Simulation summary

Within DFT-HSE06, monoclinic Cu4MnSi2S7 (space group C2) is found to have an ε∞ of 6.28, a refractive index of 2.51, a n_max − n_min of 0.031, a below-gap reflectance of 0.185 and an αe of 38.2 Å³ per formula unit.
Within DFT-r2SCAN, rhombohedral Ba3In(BO3)3 (space group R-3) is found to have a Ba RMS displacement per axis at 298 K of 0.085 Å, an In RMS displacement per axis at 298 K of 0.072 Å, a B RMS displacement per axis at 298 K of 0.080 Å and an O RMS displacement per axis at 298 K of 0.095 Å.
Within DFT-HSE06, triclinic ZnV3O7 (space group P-1) is found to have an ε∞ of 4.97, a refractive index of 2.23, a n_max − n_min of 0.647, a below-gap reflectance of 0.145 and an αe of 16.9 Å³ per formula unit.
Hg2NpO4 (space group P-1) was studied in r2SCAN+rVV10, where its vibrational Helmholtz free energy at 50 K equals 45 meV atom⁻¹, its vibrational Helmholtz free energy at 100 K equals 40 meV atom⁻¹, its vibrational Helmholtz free energy at 200 K equals 21 meV atom⁻¹, its vibrational Helmholtz free energy at 298 K equals -7 meV atom⁻¹, its vibrational Helmholtz free energy at 600 K equals -134 meV atom⁻¹ and its vibrational Helmholtz free energy at 1000 K equals -359 meV atom⁻¹.
Within DFT-r2SCAN, monoclinic Ti4CN (space group P2_1/c) is found to have a Tc using a Morel–Anderson pseudopotential μ* of 0.10 of 0.57 K and a Tc using a Morel–Anderson pseudopotential μ* of 0.16 of 0.00 K.
Ca2N2F (space group C2/c) was studied in HSE06+SOC, where its undoped electrical conductivity over relaxation time at 300 K equals 180 ×10¹⁸ per Ω m s, its undoped electrical conductivity over relaxation time at 600 K equals 180 ×10¹⁸ per Ω m s and its undoped electrical conductivity over relaxation time at 900 K equals 180 ×10¹⁸ per Ω m s.
Within DFT-r2SCAN, orthorhombic rubidium perchlorate is found to have a static relative permittivity of 5.4.
tetragonal Na4BeAlSi4O12Cl (space group I-4) was studied in DFT-HSE06, where its ε∞ equals 2.20, its refractive index equals 1.48, its n_max − n_min equals 0.003, its below-gap reflectance equals 0.038 and its αe equals 22.5 Å³ per formula unit. In experiments on Na4BeAlSi4O12Cl (I-4), the refractive index is 1.5 (tugtupite, at 589 nm, mean index) and the size of the birefringence is 0.006 (tugtupite, single crystal, at 589 nm).
Within r2SCAN+rVV10, monoclinic IrAsS4 (space group C2/m) is found to have a vibrational Helmholtz free energy at 50 K of 47 meV atom⁻¹, a vibrational Helmholtz free energy at 100 K of 45 meV atom⁻¹, a vibrational Helmholtz free energy at 200 K of 33 meV atom⁻¹, a vibrational Helmholtz free energy at 298 K of 13 meV atom⁻¹, a vibrational Helmholtz free energy at 600 K of -91 meV atom⁻¹ and a vibrational Helmholtz free energy at 1000 K of -287 meV atom⁻¹.
Holes in CaCuSb (space group P63/mmc) was studied in HSE06+SOC, where its Seebeck coefficient (1e+18 cm⁻³ doping, 600 K) equals 14 uV/K, its Seebeck coefficient (1e+19 cm⁻³ doping, 600 K) equals 74 uV/K and its Seebeck coefficient (1e+20 cm⁻³ doping, 600 K) equals 69 uV/K.
Within r2SCAN+SOC, free holes in h-yttrium indate is found to have a Seebeck coefficient (1e+18 cm⁻³ doping, 600 K) of 805 uV/K, a Seebeck coefficient (1e+19 cm⁻³ doping, 600 K) of 607 uV/K, a Seebeck coefficient (1e+20 cm⁻³ doping, 600 K) of 409 uV/K and a Seebeck coefficient (1e+21 cm⁻³ doping, 600 K) of 211 uV/K.
orthorhombic Bi2GeS4 (space group Pnma) was studied in r2SCAN and r2SCAN+rVV10, where its ε∞ equals 12.4, its phonon contribution to the static permittivity equals 42.2, its refractive index equals 3.52, its n_max − n_min equals 0.391, its below-gap reflectance equals 0.310 and its αe equals 32.5 Å³ per formula unit.
Within DFT-r2SCAN, orthorhombic antimony sesquioxide (space group Pccn) is found to have a largest phonon frequency in the Brillouin zone of 715 cm^-1, a phonon band centre of 309 cm^-1, a ΘD from the first moment of the phonon DOS of 593 K, a widest gap in the phonon density of states of 0 cm^-1, a zero-point vibrational energy (ZPVE) of 57.5 meV atom⁻¹ and a mass-specific isochoric heat capacity at 298 K of 0.342 J/g·K.
Within DFT-r2SCAN, monoclinic AgMoO3F (space group P2_1/m) is found to have a mass-specific isochoric heat capacity at 298 K of 0.439 J/g·K.
Within HSE06+SOC, free holes in monoclinic Ba2GaGeN (space group P2_1/m) is found to have a maximum PF/τ at 300 K of 14 ×10¹⁰ W/(m K² s), a maximum PF/τ at 600 K of 28 ×10¹⁰ W/(m K² s) and a maximum PF/τ at 900 K of 42 ×10¹⁰ W/(m K² s).
sillenite bismuth silicon oxide was studied in DFT-HSE06, where its ε∞ equals 4.98, its refractive index equals 2.23, its n_max − n_min equals 0.000, its below-gap reflectance equals 0.145 and its αe equals 74.4 Å³ per formula unit. In the lab, it shows an electronic permittivity of 5.7 (long-wavelength limit of the refractive index squared) and a refractive index of 2.53 (at 633 nm).
Within DFT-r2SCAN, orthorhombic SrMg2WN4 (space group Pmn2_1) (T = 300 K) is found to have a cubic anharmonic force as a percentage of the harmonic force at classical thermal displacements of 15, a Γ_4ph as a percentage of Γ_total for heat-carrying phonons of 3 and a coherences' conductivity κC as a percentage of total lattice thermal conductivity of 2.
Free holes in monoclinic ScAl7N8 (space group Cm) was studied in HSE06+SOC, where its Seebeck coefficient (1e+18 cm⁻³ doping, 600 K) equals 757 uV/K, its Seebeck coefficient (1e+19 cm⁻³ doping, 600 K) equals 559 uV/K, its Seebeck coefficient (1e+20 cm⁻³ doping, 600 K) equals 362 uV/K and its Seebeck coefficient (1e+21 cm⁻³ doping, 600 K) equals 175 uV/K.
monoclinic Lu11Y5O24 (space group C2) was studied in DFT-r2SCAN, where its frequency of the highest polar LO mode equals 621 cm^-1.
Conduction electrons in monoclinic KNdPdO3 (space group C2/m) was studied in r2SCAN+SOC (remark: The undoped crystal's own electrons and holes change the coefficient by 10 μV/K or more up to 10¹⁹ per cm³ at 900 K, and the second set's often at heavier doping and lower temperature too. Those values hang on the gap, and on giving electrons and holes the same relaxation time. r2SCAN usually makes a gap too narrow. In the DFT code and without spin-orbit coupling, HSE06 gives these bands a gap of 2.35 eV), where its Seebeck coefficient (1e+18 cm⁻³ doping, 600 K) equals -667 uV/K, its Seebeck coefficient (1e+19 cm⁻³ doping, 600 K) equals -478 uV/K, its Seebeck coefficient (1e+20 cm⁻³ doping, 600 K) equals -280 uV/K and its Seebeck coefficient (1e+21 cm⁻³ doping, 600 K) equals -91 uV/K.
Within DFT-r2SCAN, SrSnS3 (space group Cmcm) (at 600 K) is found to have a lattice thermal conductivity κL of an individual 100 nm crystallite along the a axis of 2.1 W/(m·K), a grain-interior phonon thermal conductivity parallel to b at 100 nm grain size of 0.98 W/(m·K) and a c-axis κph within one 100 nm crystallite of 1.6 W/(m·K).
orthorhombic Sn2(PO4)Cl (stannous chlorophosphate) (space group Ama2) was studied in DFT-r2SCAN, where its energy above the hull (EAH) equals 0.0 meV atom⁻¹, its cohesive energy equals 4.66 eV/atom, its ρ_calc equals 4.28 g cm⁻³ and its energy of formation including the spin-orbit interaction equals -1.834 eV/atom.
Within r2SCAN+rVV10, tetragonal AlPTe4 (space group P-42c) is found to have a first moment of the normalized aluminum partial phonon density of states of 282 cm^-1, a first moment of the normalized phosphorus partial phonon density of states of 302 cm^-1 and a first moment of the normalized tellurium partial phonon density of states of 90 cm^-1.
natrolite (Na2Al2Si3O10·2H2O) was studied in DFT-r2SCAN, where its static relative permittivity equals 4.7. As measured, it has a static permittivity of 5.5 (natrolite).
Sr2Ag2SeSF2 (space group P4mm) was studied in DFT-r2SCAN, where its conduction-band Fröhlich electron–phonon coupling constant equals 2.02, its electron polaron binding energy Ep equals 55 meV, its polaron mass for electrons equals 0.50 mₑ, its αh equals 4.21, its hole polaron binding energy equals 123 meV and its average LO phonon energy equals 26 meV.
hexagonal Y3CuSiS7 (space group P6_3) was studied in DFT-r2SCAN, where its largest electro-optic tensor element rij equals 1.46 pm/V, its maximum n³r equals 24.9 pm/V and its maximum electro-optic figure of merit n³r/ε (ε along the field) equals 1.47 pm/V.
Within HSE06+SOC, free holes in monoclinic MgBe2Te3 (space group Cc) is found to have a maximum PF/τ at 300 K of 5.9 ×10¹⁰ W/(m K² s), a maximum PF/τ at 600 K of 18 ×10¹⁰ W/(m K² s) and a maximum PF/τ at 900 K of 32 ×10¹⁰ W/(m K² s).
Within DFT-r2SCAN, Na6Be8O11 (space group P-1) is found to have a wavenumber of the most intense infrared band of 851 cm^-1, an infrared intensity IIR of the strongest IR-active phonon of 2707 km/mol, a sum of IR intensities of 14067 km/mol and a frequency of the highest polar LO mode of 1161 cm^-1.
Within r2SCAN+U, TlCoF3 (space group Pm-3m) is found to have a Tl RMS displacement per axis at 298 K of 0.117 Å, a Co RMS displacement per axis at 298 K of 0.078 Å and a F RMS displacement per axis at 298 K of 0.115 Å.
monoclinic C8H6N6NiZn (space group C2/c) was studied in r2SCAN+rVV10 and r2SCAN, where its wavenumber of the most intense infrared band equals 2217 cm^-1, its infrared intensity IIR of the strongest IR-active phonon equals 834 km/mol, its sum of IR intensities equals 2795 km/mol and its frequency of the highest polar LO mode equals 3119 cm^-1.
orthorhombic Eu3GaO6 (space group Cmc2_1) (T = 300 K) was studied in DFT-r2SCAN, where its lattice thermal conductivity κL of an individual 100 nm crystallite along the a axis equals 3.0 W/(m·K), its grain-interior phonon thermal conductivity parallel to b at 100 nm grain size equals 2.7 W/(m·K) and its c-axis κph within one 100 nm crystallite equals 4.0 W/(m·K).
Within r2SCAN+SOC, free holes in triclinic AgZn3InS5 (space group P1) is found to have a Seebeck coefficient (1e+18 cm⁻³ doping, 300 K) of 546 uV/K, a Seebeck coefficient (1e+19 cm⁻³ doping, 300 K) of 351 uV/K, a Seebeck coefficient (1e+20 cm⁻³ doping, 300 K) of 177 uV/K and a Seebeck coefficient (1e+21 cm⁻³ doping, 300 K) of 68 uV/K.